First-principles data

[r²SCAN] Zr2TiNbO (P4/mmm): resistivity times mean free path along worst axis = 12.1 ×10⁻¹⁶ Ω m², spin polarisation of current = 1 %
[r2SCAN+rVV10] tetradymite-type Bi2Te2Se: shear modulus = 18.4 GPa, Young's modulus = 45.9 GPa, Poisson ratio = 0.24, density = 7.56 g/cm³, hydrostatic bulk modulus = 27.3 GPa, universal anisotropy index = 1.7; vs measured: density = 8.08 g/cm³ (kawazulite, calculated from X-ray cell); Bi2Te2Se (alloy, R-3m): bulk modulus = 38.3 GPa (synchrotron powder diffraction)
[r²SCAN] Ti6Pd5Sn (Cmmm): plasma frequency = 3.74 eV, rms Fermi velocity = 3.09 ×10⁵ m/s, resistivity times mean free path = 11.8 ×10⁻¹⁶ Ω m², lowest plasma frequency = 3.33 eV, highest plasma frequency = 4.00 eV, resistivity times mean free path along best axis = 10.7 ×10⁻¹⁶ Ω m²
[r²SCAN] Li4NpO5 (I4/m): shear modulus = 59.0 GPa, Young's modulus = 146 GPa, Poisson ratio = 0.23, density = 5.86 g/cm³, hydrostatic bulk modulus = 89.8 GPa, universal anisotropy index = 0.54
[r²SCAN] LaPt10Bi (Pmmm): resistivity times mean free path along worst axis = 17.4 ×10⁻¹⁶ Ω m²
[r²SCAN] Mn3Pd5 (Cmmm): states at the Fermi level = 0.29 per eV per atom
[r2SCAN+rVV10] La3AlC3 (Pmma): width of hyperbolic range = 0.00 eV, mean interband ε2 from 800 to 2500 nm = 18
[r2SCAN shifted to the HSE06 gap + SOC] PbBrCl (Pnma): refractive index at long wavelengths = 2.38, electronic permittivity = 5.65, refractive index at 589 nm = 2.52, birefringence at long wavelengths = 0.042, birefringence at 589 nm = 0.052, Abbe number = 13